At the Stillinger-Weber (force field) level, CdSe2Zn (P3m1) (+1.2% biaxial strain in the (0001) plane) shows a volume of 25 Å³ per atom. At the DFT (LDA) level, ZnAg3 (Pm-3m) shows a volume of 15 Å³ per atom. At the MACE-MPA-0+D3(BJ) (machine-learned potential) level, Ge2O8SiSn (Cmm2) (+1% biaxial strain in the (001) plane) shows a volume of 10 Å³ per atom. According to PET-OMAD-S (machine-learned potential), Ge5As3 (Pm-3m) has a volume of 19 Å³ per atom. According to DFT (LDA), Ge2HfSi2Ti3 (Pm) has a volume of 15 Å³ per atom. At the DFT-PBE level, Ge7Sn (R3m) (+3% biaxial strain in the (0001) plane) shows a volume of 27 Å³ per atom. According to DFT-PBE, Sr2MnCoO6 (P4/mmm) has a volume of 11 Å³ per atom. At the DFT (LDA) level, In3LiO2 (R-3m) shows a volume of 19 Å³ per atom. At the DFT-PBE level, Mo3W5 (P2) (at 8 GPa) shows a volume of 16 Å³ per atom. According to MACE-MPA-0 (machine-learned potential), CdMg2O8Zn5 (Cm) has a volume of 13 Å³ per atom. At the DFT-PBE level, WN (tungsten mononitride) (P63mc) (-1.2% biaxial strain in the (0001) plane) shows a volume of 12 Å³ per atom. In experiments on unstrained WN (P-6m2), the volume is 10.23 Å³/atom (diffraction). At the PBE+U level, Ca5Mn4CO13 (Pm) shows a volume of 12 Å³ per atom.